Experiment gives BiSI (Pnma) a band gap of 1.63 eV (band-edge photoluminescence peak at room temperature). At the DD-r²SCANH with spin-orbit coupling level, demicheleite-(I) (BiSI) [Pnma] shows a calculated VBM–CBM gap of 1.82 eV.
According to r2SCAN meta-GGA, NaScF4 [I4/mcm] has a calculated VBM–CBM gap of 6.04 eV.
When Pb4 Pt1 (P4/nbm) is measured, the band gap is 0 eV (tetragonal, related to C16, a metal, no gap). According to r2SCAN meta-GGA, Pb4 Pt1 [P4/nbm, #125] has a calculated VBM–CBM gap of 0.00 eV.
According to HSE06 hybrid DFT, HCN [Imm2] has a calculated VBM–CBM gap of 7.95 eV.
According to HSE06 hybrid DFT, ZrTiSe2S4 [Pm] has a calculated VBM–CBM gap of 0.87 eV.
At the HSE06 with spin-orbit coupling level, Li1 Mo1 S2 [P$\bar{1}$, #2] shows a calculated VBM–CBM gap of 1.59 eV.
At the r2SCAN meta-GGA level, Ba1 Cl3 Li1 [Cmcm, #63] shows a calculated VBM–CBM gap of 5.21 eV.
At the HSE06 hybrid DFT level, Cd1 F1 H1 Se1 [P6cc, #184] shows a calculated VBM–CBM gap of 1.70 eV.
At the DD-r²SCANH with spin-orbit coupling level, Ba1 Br5 Sc1 [C2/c, #15] shows a calculated VBM–CBM gap of 4.78 eV.
At the HSE06 hybrid DFT level, Au1 P1 Si1 [R$\bar{3}$m, #166] shows a calculated VBM–CBM gap of 1.26 eV.
At the HSE06 hybrid DFT level, KSnF3 [Pmmn] shows a calculated VBM–CBM gap of 4.40 eV.
At the HSE06 hybrid DFT level, Sb2 Se3 Te1 Tl2 [Cm, #8] shows a calculated VBM–CBM gap of 0.34 eV.
Measurements on Fe1 Si1 (cubic, P213) find a band gap of 0.06 eV (single crystal, electrical resistivity). At the r2SCAN meta-GGA level, Fe1 Si1 [Pm$\bar{3}$m, #221] shows a calculated VBM–CBM gap of 0.00 eV.
According to HSE06 hybrid DFT, Na2ZrBr6 [P-31m] has a calculated VBM–CBM gap of 3.84 eV.
At the r²SCAN+rVV10 level, LiAcPo2 [R-3m] shows a calculated VBM–CBM gap of 1.33 eV.
At the HSE06 hybrid DFT level, Ba(ClO3)2·H2O [C2/c] shows a calculated VBM–CBM gap of 7.10 eV.
According to HSE06 hybrid DFT, As2 Ga2 H3 P1 S1 Zn1 [Cmc2$_{1}$, #36] has a calculated VBM–CBM gap of 2.35 eV.
As measured, O3 Y2 (cubic, Ia-3) has a band gap of 5.6 eV. According to evGW0, O3 Y2 [R$\bar{3}$c, #167] has a calculated VBM–CBM gap of 6.82 eV.
At the HSE06 hybrid DFT level, Se2 Th1 [Amm2, #38] shows a calculated VBM–CBM gap of 0.96 eV.
Experiment gives YCuO2 (phase not stated) an optical gap of 3.5 eV. According to DD-r²SCANH with spin-orbit coupling, 3R-YCuO$_{2}$ has a calculated VBM–CBM gap of 4.54 eV.
According to HSE06 hybrid DFT, K2 S1 Sc2 Se3 [P2$_{1}$/m, #11] has a calculated VBM–CBM gap of 2.32 eV.
At the HSE06 hybrid DFT level, Na2 Ni1 Te2 [Cmc2$_{1}$, #36] shows a calculated VBM–CBM gap of 1.43 eV.
At the r²SCAN+rVV10 level, Ca1 La1 Ru1 Zn4 [P4/nmm, #129] shows a calculated VBM–CBM gap of 0.00 eV.
Experimentally, PtSe2 (1T, P-3m1) has a band gap of 0.62 eV (film, bilayer, scanning tunneling spectroscopy). At the r²SCAN+D4 level, 1T-PtSe2 [P-3m1] shows a calculated VBM–CBM gap of 0.00 eV.
At the HSE06 hybrid DFT level, Cl3 K2 Tl1 [C2/m, #12] shows a calculated VBM–CBM gap of 4.60 eV.
At the r2SCAN meta-GGA level, Sn5 Sr1 [P6/mmm, #191] shows a calculated VBM–CBM gap of 0.00 eV.
According to r2SCAN meta-GGA, Al3 Cl1 Ge3 O12 Tl4 [P$\bar{4}$3n, #218] has a calculated VBM–CBM gap of 4.01 eV.
At the r²SCAN+rVV10 level, Bi1 O3 Sb1 [Cc, #9] shows a calculated VBM–CBM gap of 2.87 eV.
According to r2SCAN meta-GGA, H1 Ni1 [P6$_{3}$/mmc, #194] has a calculated VBM–CBM gap of 0.00 eV.
According to r2SCAN meta-GGA, Ta2W [I4/mmm] has a calculated VBM–CBM gap of 0.00 eV.
According to DFT (PBEsol), Al2 N4 Ra3 [Pnna, #52] has a calculated VBM–CBM gap of 1.10 eV.
As measured, S2 Sb1 Tl1 (P-1) has a band gap of 1.56 eV (300 K, indirect, reflectivity). At the r2SCAN meta-GGA level, S2 Sb1 Tl1 [C2/c, #15] shows a calculated VBM–CBM gap of 1.27 eV.